hexagonal Laves phase zirconium dialuminide / GGA-PBEsol / atomic volume 17 Å3/atom
Ti2N2O [Cmc21, no. 36] / GGA-PBEsol / atomic volume 16 Å3/atom
La2WO6 [I-42m] / GGA-PBEsol / atomic volume 16 Å3/atom; vs experiment: La2WO6 (Pmn21): volume = 15.04 Å³/atom (298 K, diffraction)
Sr4Hf4Pb4BiAs [P1, no. 1] / PET-OMAD-S (machine-learned potential) / atomic volume 28 Å3/atom
Hg2P3Cl [C2/c, no. 15] / GGA-PBEsol / atomic volume 22 Å3/atom
Zn2CdHg3Te6 [Cm, no. 8] / r²SCAN / atomic volume 33 Å3/atom
TiAl2 [Cmmm] / EAM (force field) / atomic volume 17 Å3/atom; vs experiment: volume = 16.09 Å³/atom (diffraction)
TiVSiGe [Cm, no. 8] / GGA-PBEsol / atomic volume 14 Å3/atom
K2NaAlAs2 [Ibam, no. 72] / PET-OMat-S (machine-learned potential) / atomic volume 28 Å3/atom
TiWSi4 [F222, no. 22] / GGA-PBE / atomic volume 14 Å3/atom
Cs2PbSnI5Br [Pmmm, no. 47] / GGA-PBEsol / atomic volume 46 Å3/atom
cubic barium zirconium oxide [Pm-3m, no. 221] / MACE-MPA-0 (machine-learned potential) / atomic volume 15 Å3/atom; vs experiment: volume = 14.73 Å³/atom (diffraction)
SrHfO2F2 [R3m, no. 160] / GGA-PBE / atomic volume 14 Å3/atom
GaB2As3 [Cmc21, no. 36] / GGA-PBEsol / atomic volume 16 Å3/atom
CdHgTe2 [Pmc21] / PET-OMat-S (machine-learned potential) / atomic volume 37 Å3/atom
CoNi3 [P63/mmc, no. 194] / EAM (force field) / atomic volume 11 Å3/atom